DFT results

Formula & Symmetry & System & Theory & Remark & Result & experiment \\
\hline
Sr-Cu compound SrCu & R$\bar{3}$m & biaxially strained by +1.5% in the (0001) plane & PBEsol+D3(BJ) & - & density of states within about 0.2 eV of the Fermi level 0.573 states/eV per atom; mean Fermi velocity 4.975 10⁵ m/s & - \\
aluminum & R$\bar{3}$m & - & r2SCAN+SOC & - & density of states within about 0.2 eV of the Fermi level 0.381 states/eV per atom; mean Fermi velocity 13.01 10⁵ m/s & - \\
magnesium aluminum boride MgAl$_2$B$_6$ & P6/mmm & - & SCAN & - & density of states within about 0.2 eV of the Fermi level 0.085 states/eV per atom & - \\
α-Ti & P63/mmc & +0.5% biaxial strain in the (11-20) plane & r2SCAN-L & - & density of states within about 0.2 eV of the Fermi level 1.063 states/eV per atom; mean Fermi velocity 2.683 10⁵ m/s; energy relative to the unstrained cell 0.184 meV/atom; mean in-plane stress, positive in tension 0.890 GPa & - \\
Mn-Fe-Pt compound MnFe$_5$Pt$_2$ & Pmmm & - & BLYP & - & density of states within about 0.2 eV of the Fermi level 0.839 states/eV per atom; spin polarisation near the Fermi level -53.98 %; largest spin moment on one atom 3.459 μB & - \\
lanthanum rhodium iron phosphide La$_2$Rh$_4$FeP$_3$ & P$\bar{4}$m2 & - & GGA-PBEsol & - & density of states within about 0.2 eV of the Fermi level 0.570 states/eV per atom; spin polarisation near the Fermi level -4.74 %; shear modulus (Hill average) 72.84 GPa; Young's modulus (Hill average) 191.3 GPa; elastic constant C11 252.7 GPa; elastic constant C12 115.4 GPa & - \\
La2BiO2 & I4/mmm & - & r²SCAN & - & density of states within about 0.2 eV of the Fermi level 0.154 states/eV per atom & - \\
Pd-Au-Ag-Sn compound PdAuAgSn$_2$ & P3m1 & - & OFR2 & - & density of states within about 0.2 eV of the Fermi level 0.316 states/eV per atom & - \\
Pt-Ag compound Pt$_5$Ag & Cmmm & - & r²SCAN & - & density of states within about 0.2 eV of the Fermi level 1.022 states/eV per atom & - \\
La-Ni-Au compound La$_2$Ni$_2$Au & Cmmm & - & vdW-DF-C09 & - & density of states within about 0.2 eV of the Fermi level 0.803 states/eV per atom & - \\
zinc-blende cobalt mononitride & - & - & MS-PBEl & - & density of states within about 0.2 eV of the Fermi level 0.757 states/eV per atom; mean Fermi velocity 4.692 10⁵ m/s & - \\
Mn-Pt-Pd compound Mn$_2$PtPd & Pmmm & - & GGA-PBEsol & not the ground state & density of states within about 0.2 eV of the Fermi level 0.465 states/eV per atom; mean Fermi velocity 5.225 10⁵ m/s; spin polarisation near the Fermi level -29.18 %; largest spin moment on one atom 3.810 μB; orbital moment of the most magnetic element 0.010 μB & Mn2PtPd (alloy, P4/mmm): ordered moment 4.09 μB (for Mn, 296 K, neutron powder diffraction) \\
Mo5Cu & C2/m & - & SOGGA11 & - & density of states within about 0.2 eV of the Fermi level 0.769 states/eV per atom & - \\
Nb-Mn-Pt-Al compound NbMnPtAl & F$\bar{4}$3m & - & r2SCAN+rVV10 & - & density of states within about 0.2 eV of the Fermi level 1.010 states/eV per atom; mean Fermi velocity 3.090 10⁵ m/s; spin polarisation near the Fermi level -38.49 %; largest spin moment on one atom 3.282 μB & - \\
La2InSi2 & C2/m & - & r²SCAN & - & density of states within about 0.2 eV of the Fermi level 0.389 states/eV per atom & - \\
U-Co-Ni-Pb compound UCo$_2$Ni$_2$Pb & Imm2 & - & AM05 & doubtful: the average over energy may be far from the value at the Fermi level itself, and can even change the other way & density of states within about 0.2 eV of the Fermi level 1.293 states/eV per atom & - \\